PET-MAD-S 1.6 (machine-learned potential) predicts that Ti3MoSi2 (space group Fmm2) has a formation enthalpy of -0.69 eV/atom.

DD-r2SCANH predicts that Sc2AlN3 (space group C2/m) has a calculated Eg (direct) of 2.527 eV.

DFT (r2SCAN) gives CoMnNiPt (space group Pmmm) (-1.5% biaxial strain in the (001) plane) a V/N of 12.7 Å3/atom.

DFT (PBEsol) gives W3VC4 (space group Cmm2) an electron-phonon resistivity at 300 K of 18.1 μΩ cm.

HSE06+D3(BJ) gives Pt₂S₂SnTe₄ (space group C2/m) a calculated Eg of 0.00 eV.

DFT (PBEsol) predicts that CNRuTi (space group P3̄m1) (remark: without LO-TO splitting) has an ω_max(Γ) of 671 1/cm.

r2SCAN+SOC predicts that RuZr₄ (space group I4/m) has a mean density of states in a window of roughly ±0.2 eV centred on EF of 1.055 states/eV per atom.

PET-MAD-S 1.6 (machine-learned potential) gives Mo₂P₃ (space group P6̄m2) (+2.25% biaxial strain in the (0001) plane, other dimensions held) a lowest zone-center optical phonon frequency (negative if imaginary) of 145.1 1/cm.

DFT (PBEsol) gives Al₃Cu₂PtRh₂ (space group Cmm2) a V/N of 13.3 Å3/atom.

DFT (PBEsol) predicts that AuCa₄Ga (space group P4/mmm) (on the lattice of Sr4AuGa) has a ρ0 × λ (∥ c) of 29.07 10⁻¹⁶ Ω m².

DFT-LDA predicts that CdScSbTe (space group R3m) has an electron effective mass of 0.45 m0.

LAK gives Nb₆PtRh (space group Pm3̄) a V/N of 17.8 Å3/atom.

vdW-DF3-opt1 predicts that Au₃F₂S (space group Immm) has a V/N of 16.8 Å3/atom.

MACE-MPA-0 (machine-learned potential) gives Sc3Al3N2O6 (space group C2/m) a modulus of rigidity (Hill average) of 52.01 GPa, an aggregate Young's modulus Y (VRH) of 141.4 GPa, a Voigt-Reuss-Hill Poisson ratio ν_VRH of 0.359, a polycrystalline longitudinal sound velocity of 8.022 km s⁻¹, a polycrystalline shear wave velocity of 3.761 km s⁻¹ and a Debye temperature from elastic constants of 567.4 K.

Experiment gives unstrained Fe3Ge (Pm-3m) an ordered moment of 2.2 μB (for Fe, magnetization and Mossbauer spectroscopy). BEEF-vdW gives L12 Fe₃Ge (-3% uniaxial strain along [111]) a mean density of states in a window of roughly ±0.2 eV centred on EF of 0.798 states/eV per atom, an average vF of 2.555 10⁵ m/s, a spin polarisation in the vicinity of the Fermi level of -44.06 %, a maximum site-projected spin moment of 2.220 μ_B, a strain energy of 9.472 meV atom⁻¹ and a σ_uniaxial (tensile > 0) of -8.359 GPa.

DFT-LDA gives NaPRb₂ (space group P6₃/mmc) a V/N of 30.8 Å3/atom.

DFT (PBEsol) predicts that GaGeLa₂Sn₂ (space group P6̄m2) has a V/N of 25.7 Å3/atom.

DFT (r2SCAN) gives InGaSSe2 (space group R3m) a calculated Eg (direct) of 1.031 eV.

HISS predicts that TaRuNiCu (space group Pmmm) (-2.4% biaxial strain in the (001) plane) has a V/N of 12.7 Å3/atom.

DFT (r2SCAN) predicts that Ga₂InP₃ (space group I4̄m2) (-2.4% biaxial strain in the (001) plane) has a (001) out-of-plane strain of 2.149 %.

DFT (r2SCAN) gives CNSiW (space group P3m1) a mean density of states in a window of roughly ±0.2 eV centred on EF of 0.672 states/eV per atom, an average vF of 2.662 10⁵ m/s, an orientationally averaged unscreened plasma frequency of 3.950 eV, an ωp (basal plane) of 4.423 eV, an unscreened plasma frequency along c of 2.771 eV and a mean ρ0 × λ over crystal directions of 10.37 10⁻¹⁶ Ω m².

DFT (r2SCAN) gives Ge₄Pb₃Sn₅ (space group Cm) a V/N of 32.4 Å3/atom.

DFT (r2SCAN) predicts that VPd3 (space group Pm-3m) (+2.4% biaxial strain in the (111) plane) (remark: not the ground state; without LO-TO splitting) has an ω_max(Γ) of 205 1/cm.

DFT (PBEsol) gives RbNaH2Cl4 (space group I422) a lowest zone-center optical phonon frequency (negative if imaginary) of -60.20 1/cm, a ⟨ε∞⟩ of 2.645, an orientationally averaged refractive index in the long-wavelength limit of 1.627 and a Δn (ne − no) of -0.145.